First-principles data

Compound & Space group & Theory & Atomic volume [Å3/atom] & experiment \\
\hline
Pd & Fm-3m & EAM (force field) & 15 & volume = 14.71 Å³/atom (diffraction) \\
Ta4GeC3 & P-43m, #215 & DFT (PBE) & 16 & - \\